First-principles data

When Pd$_{2}$AgSn$_{2}$ [P3m1, trigonal] is calculated with PET-OMat-S (machine-learned potential) (remark: without LO-TO splitting), the top zone-centre optical mode is 188 cm⁻¹.
When PdTe$_{5}$ [P2/m, monoclinic] (+3.6% [100]/[010] shear strain) is calculated with hybrid DFT (HSE06) (remark: without LO-TO splitting), the top zone-centre optical mode is 189 cm⁻¹.
When MgZnS$_{2}$ [I-42d, tetragonal] is calculated with vdW-DF-cx (remark: without LO-TO splitting), the top zone-centre optical mode is 356 cm⁻¹.
When In$_{3}$AlAs$_{2}$Sb$_{2}$ [Cmm2, orthorhombic] (uniaxially strained by +0.5% along [010]) is calculated with DFT-PBEsol (remark: without LO-TO splitting), the top zone-centre optical mode is 307 cm⁻¹.
We ran hybrid DFT (HSE06) on fluorite-type PtIn$_{2}$ (uniaxially strained by +1.5% along [110]) (remark: without LO-TO splitting) and found that its top zone-centre optical mode is 139 cm⁻¹.
When In$_{2}$BNP$_{2}$ [Cm, monoclinic] is calculated with MACE-MPA-0 (machine-learned potential) (remark: without LO-TO splitting), the top zone-centre optical mode is 653 cm⁻¹.
We ran DFT-PBEsol on Mg3HgSe4 [P-43m] (+2.4% biaxial strain in the (111) plane) (remark: without LO-TO splitting) and found that its top zone-centre optical mode is 286 cm⁻¹.
We ran DFT-PBEsol on MgHg$_{3}$S$_{2}$Te$_{2}$ [Pm, monoclinic] (-0.8% equibiaxial strain in (001)) (remark: without LO-TO splitting) and found that its top zone-centre optical mode is 343 cm⁻¹.
We ran DFT-PBEsol on Sr$_{3}$YAl$_{8}$ [P3m1, trigonal] (remark: without LO-TO splitting) and found that its top zone-centre optical mode is 302 cm⁻¹.
When SrGeN$_{2}$ [I-42d, tetragonal] is calculated with hybrid DFT (HSE06) (remark: without LO-TO splitting), the top zone-centre optical mode is 808 cm⁻¹.
When CSi$_{3}$ [P-6m2, hexagonal] (+2.25% equibiaxial strain in (0001), other strain components zero) is calculated with DFT (r2SCAN) (remark: without LO-TO splitting), the top zone-centre optical mode is 740 cm⁻¹.
When Ta$_{2}$Co$_{3}$Cu [R-3m, rhombohedral] (+4.5% [0001]/[1-100] shear strain) is calculated with EAM (force field) (remark: without LO-TO splitting), the top zone-centre optical mode is 416 cm⁻¹.
We ran DFT-PBEsol on Heusler MnCo$_{2}$Si (+4.5% equibiaxial strain in (110)) (remark: without LO-TO splitting) and found that its top zone-centre optical mode is 349 cm⁻¹.
When Zr$_{2}$VSi$_{2}$Ge [Cmmm, orthorhombic] is calculated with DFT-PBEsol (remark: without LO-TO splitting), the top zone-centre optical mode is 372 cm⁻¹.
Experiment gives NiSi (Pnma) a highest zone-centre phonon of 398 cm⁻¹ (film, Raman scattering at room temperature). When B31 nickel monosilicide (uniaxially strained by -2% along [100]) is calculated with SevenNet-l3i5 (machine-learned potential) (remark: without LO-TO splitting), the top zone-centre optical mode is 360 cm⁻¹.
We ran DFT (r2SCAN) on LaPtGe$_{3}$ [I4mm, tetragonal] (uniaxially strained by +3% along [001]) (remark: without LO-TO splitting) and found that its top zone-centre optical mode is 225 cm⁻¹.